Calculated properties

With Stillinger-Weber (force field), we obtain for ZnTe (F-43m) a V/N of 28.4 Å³ per atom. Experiment gives it a volume of 28.22 Å³/atom (diffraction).
Calculations on Ti2GeSi3 (C2) with SevenNet-0 (machine-learned potential) yield a V/N of 14.7 Å³ per atom.
Calculations on ordered PbTe0.25S0.75 (Pm-3m) with PET-OMat-S (machine-learned potential) yield a V/N of 29.4 Å³ per atom.
Calculations on InCdScC2 (P-4m2) with MACE-MPA-0 (machine-learned potential) yield a V/N of 17.5 Å³ per atom.
Calculations on Ti2RbCP (P4mm) with PET-OMat-S (machine-learned potential) yield a V/N of 23.7 Å³ per atom.
With PET-OMat-S+D3(BJ) (machine-learned potential), we obtain for ordered Hf0.5Ti0.5O2 (I41md) a V/N of 11.5 Å³ per atom.
Calculations on Ru2LaP2 (I4/mmm) with PET-OMAD-S (machine-learned potential) yield a V/N of 17.1 Å³ per atom.
With MACE-MPA-0 (machine-learned potential), we obtain for PtNa2H4 (I4/mmm) a V/N of 13.5 Å³ per atom. When it is measured, the volume is 13.49 Å³/atom (diffraction).
Calculations on Pb3STe2 (I4/mmm) with MACE-MPA-0 (machine-learned potential) yield a V/N of 32.8 Å³ per atom.
Calculations on Al5YN6 (C2/m) with PBE yield a V/N of 9.6 Å³ per atom.
Calculations on SiGeO4 (P63mc) with PBE yield a V/N of 19.6 Å³ per atom.
Calculations on CdRh2Ge3 (Fmm2) with LDA yield a V/N of 16.0 Å³ per atom.